## RuSr2O2S2 (I4/mmm), biaxial ε∥ = -1.5%, (110) plane
DFT-PBEsol results
cell volume per atom: 16.6 A^3/atom

## SrCu2As2 (P-3m1), +2.4% biaxial strain in the (0001) plane
CHGNet 0.3.0 (machine-learned potential) results
cell volume per atom: 21.4 A^3/atom

## WCoGe2Si2 (P4/mmm)
DFT-PBEsol results
elastic constant C33: 351.1 GPa
elastic constant C44: 81.64 GPa
isotropic Poisson ratio (VRH): 0.268
polycrystalline longitudinal sound velocity: 5.938 km s⁻¹
transverse sound velocity vt of the polycrystalline aggregate: 3.342 km s⁻¹
θD^el: 465.7 K

## cubic cadmium(II) telluride (F-43m), biaxial ε∥ = +2%, (111) plane
bond-order (force field) results
cell volume per atom: 35.0 A^3/atom
experiment: unstrained CdTe (F-43m): volume = 34.01 Å³/atom (diffraction)

## ordered Si0.25Ge0.75O2 (C2)
DFT-PBE results
cell parameter a: 7.185 angstrom
lattice parameter b: 7.177 angstrom
lattice parameter c: 7.190 angstrom
density: 3.350 g/cc
nearest-neighbor distance averaged over all atoms: 1.708 angstrom
conventional-cell β: 90.08 °

## ordered Mg0.25Zn0.75O (Pmm2), -1.6% [100] uniaxial strain
DFT-PBE results
cell volume per atom: 12.2 A^3/atom

## GaIn2PSb2 (Imm2), [100]–[001] shear strain: +5.4%
DFT-PBE results
minimum optical phonon frequency ω_min at the Γ point (imaginary modes negative): 39.42 1/cm

## Te (Pm-3m)
DFT-PBEsol results
K0: 58 GPa
experiment: Te (P3121): bulk modulus = 23.3 GPa (298 K)

## ordered Mg0.25Hg0.5Zn0.25S (P3m1)
GLLB-SC results
directionally averaged hole effective mass (harmonic mean): 0.417 m0

## GeSc2Te4, free-standing 2D crystal
DFT-r2SCAN results
remark: doubtful
E_vac − EF: 4.97 eV

## Heusler MnNi2Ge (Fm-3m), at 7.5 GPa
SCAN results
density of states within about 0.2 eV of the Fermi energy: 0.516 states/eV per atom
average band velocity magnitude at EF: 5.188 10⁵ m/s
spin polarization near the Fermi level: -18.40 %
maximum site-projected spin moment: 3.725 μ_B

## CdSnF6 (R-3), +3% biaxial strain in the (0001) plane
PBE0 results
calculated minimum direct band gap: 6.675 eV

## Al2Cu4NbTi (Pmm2)
DFT-PBEsol results
formation energy: -0.13 eV/atom

## SnAu2MgS4 (I-4)
DFT-PBEsol results
formation energy: -0.41 eV/atom

## YAl3O6 (R3)
r2SCAN+D3(BJ) results
cell volume per atom: 9.5 A^3/atom

## monoclinic Cr3Se4, +1% [010] uniaxial strain
DFT-PBE results
density of states within about 0.2 eV of the Fermi energy: 0.328 states/eV per atom
spin polarization near the Fermi level: 82.76 %
maximum site-projected spin moment: 3.380 μ_B
strain energy Es: 0.531 meV atom⁻¹
uniaxial tensile stress (negative in compression): 0.893 GPa
experiment: unstrained Cr3Se4 (C2/m): ordered moment = 4 μB (for Cr, 4.2 K, Cr I site)

## K4PbO4 (P-1), at 1.5 GPa
PET-OMAD-S (machine-learned potential) results
cell volume per atom: 19.8 A^3/atom
experiment: K4PbO4 (P-1) at ambient pressure: volume = 20.79 Å³/atom (diffraction)

## ordered Mg0.2Cd0.6Zn0.2Te (Cm)
DFT (LDA) results
average electron effective mass: 0.07 m0

## Tl2SnF6 (P-3m1), on the lattice of Cs2SnF6
DFT-PBE results
average distance from the Tl site to its 12 nearest neighbors: 3.262 angstrom

## Si3GePb2 (F222), on the lattice of Si3GeSn2
DFT-r2SCAN results
nearest-neighbor distance averaged over all atoms: 2.630 angstrom
average distance from the Pb site to its 6 nearest neighbors: 2.889 angstrom

## Co3Th (R-3m), biaxial ε∥ = +1%, (0001) plane
PET-OMat-S (machine-learned potential) results
cell volume per atom: 14.9 A^3/atom

## ordered Mg0.5Zn0.5TiO3 (R3), biaxial ε∥ = -0.5%, (0001) plane
PBE+U results
remark: doubtful: it includes the strain energy of another functional's geometry
strain energy Es: 1.363 meV atom⁻¹

## Zn2Mg5O7 (R-3m)
DFT-PBEsol results
formation energy: -2.41 eV/atom

## TiGe (F-43m)
DFT-r2SCAN results
calculated band-gap energy: 0.42 eV

## carborundum (SiC) (P6_3/mmc), under 2 GPa pressure
vdW-DF2 results
remark: without LO-TO splitting
maximum zone-center phonon frequency (no LO-TO splitting): 973 1/cm
experiment: SiC (3-layer polytype, F-43m) at ambient pressure: highest zone-centre phonon = 795 cm⁻¹ (Raman)

## Mg2Li (P-3m1), +0.75% [11-20] uniaxial strain
PBE+D3(BJ) results
calculated band-gap energy: 0.00 eV

## Al6P5As (P3m1)
SevenNet-0 (machine-learned potential) results
minimum optical phonon frequency ω_min at the Γ point (imaginary modes negative): 51.21 1/cm

## ordered BiSbS1.5Te1.5 (R3m)
SevenNet-0+D3(BJ) (machine-learned potential) results
remark: without LO-TO splitting
maximum zone-center phonon frequency (no LO-TO splitting): 226 1/cm

## InScO3 (R3c)
MACE-MPA-0 (machine-learned potential) results
G_VRH: 71.39 GPa
modulus of elasticity (Hill average): 186.7 GPa
elastic constant C11: 274.5 GPa
elastic constant C12: 134.2 GPa
elastic constant C13: 103.9 GPa
elastic constant C33: 234.3 GPa

## TiMgSe3 (P4mm)
SevenNet-l3i5+D3(BJ) (machine-learned potential) results
remark: without LO-TO splitting
maximum zone-center phonon frequency (no LO-TO splitting): 423 1/cm

## RuTiBa2O6 (Fm-3m)
DFT-r2SCAN results
total density of states (TDOS) at EF: 0.224 states/eV per atom
spin polarization near the Fermi level: -100 %
maximum site-projected spin moment: 1.137 μ_B

## Pd2CsF5 (Imma), biaxial ε∥ = +2.25%, (001) plane
PET-MAD-S 1.6 (machine-learned potential) results
cell volume per atom: 17.8 A^3/atom
experiment: unstrained Pd2CsF5 (Imma): volume = 17.03 Å³/atom (diffraction)